Simulation summary

[GGA-PBEsol] Ni2CuAl3 (space group P4mm), +2.4% uniaxial strain along [001]: volume per atom = 12.5 Å3/atom
[r²SCAN+D4] Cs2SiSe4 (space group C2/m) (remark: doubtful: it includes the strain energy of another functional's geometry): formation energy per atom = -1.02 eV atom⁻¹
[SCAN] Ir2 Ti1 W1 (space group P4/mmm, #123): electronic DOS in a window of about ±0.2 eV centered on the Fermi energy = 0.707 states/eV per atom, ⟨vF⟩ = 4.973 10⁵ m/s
[GGA-PBEsol] Hf1 O3 S1 Zr1 (space group Pmm2, #25), with the lattice vectors of HfZrO₃Se: VRH shear modulus G = 25.84 GPa, Hill Young's modulus EH = 64.27 GPa, Poisson's ratio (Voigt–Reuss–Hill average) = 0.244, aggregate compressional wave velocity VP = 3.503 km/s, transverse wave speed cT in a polycrystalline solid = 2.038 km/s
[LAK] Si5 Sn1 (space group I4̄m2, #119): volume per atom = 22.8 Å3/atom
[RPBE] Co (space group Fm-3m): net magnetization = 1.64 μB per atom [expt.: saturation moment per atom = 1.7 μB (fcc, bulk phase value)]
[r²SCAN+D3(BJ)] RuO4 (space group C2/c), +1.5% biaxial strain in the (100) plane (remark: doubtful): harmonic mean of the directional hole effective masses = 4.277 m_e
[GGA-PBEsol] CoNiBr4, sheet: largest atomic spin magnetic moment = 2.368 μ_B
[rev-vdW-DF2] WPCl (space group P-6m2), at 1 GPa: volume per atom = 17.2 Å3/atom
[DFT-LDA] Al1 Ga1 N1 Sb1 (space group R3m, #160): frequency of the lowest Γ-point optical mode (negative values denote imaginary frequencies) = 51.17 cm⁻¹
[RPBE] As1 In1, under biaxial strain of -4.5% in the (001) plane (remark: without LO-TO splitting): highest phonon wavenumber at q = 0 (without LO–TO splitting) = 206 cm⁻¹ [expt.: unstrained As1 In1 (zincblende, F-43m): highest zone-centre phonon = 217.4 cm⁻¹ (300 K, polarized micro-Raman)]
[DFT-LDA] gamma-InSe (space group R3m, #160): volume per atom = 27.6 Å3/atom
[GGA-PBEsol] Nb1 S1 Se1, isolated sheet, strained -1% along both in-plane axes: electronic DOS in a window of about ±0.2 eV centered on the Fermi energy = 0.875 states/eV per atom, strain energy = 3.245 meV atom⁻¹, mean in-plane stress (σxx + σyy)/2 (negative in compression) = -1.447 N/m
[PET-OMat-S (machine-learned potential)] Cd4 S3 Se1 (space group Amm2, #38), uniaxial strain ε = +3% along [010]: strain energy = 3.537 meV atom⁻¹, σ (uniaxial, tension positive) = 1.407 GPa
[SevenNet-0 (machine-learned potential)] ZnSn3Te4 (space group Pm-3m): formation energy per atom = -0.25 eV atom⁻¹
[HSE06@PBE] InGaP2 (space group Pmn21): calculated E_gap = 1.54 eV [expt.: InGaP2 (phase not stated): band gap = 1.83 eV (p-type)]